DFT results

ε-iron monosilicide, (111) plane strained biaxially by +2%, remaining dimensions unchanged | PBE0 | calculated smallest valence-to-conduction band gap at the same k-point 2.291 eV [lab value: unstrained FeSi (cubic FeSi (B20), P213): smallest direct gap 0.07 eV (single crystal, 7 K, spectroscopic ellipsometry)]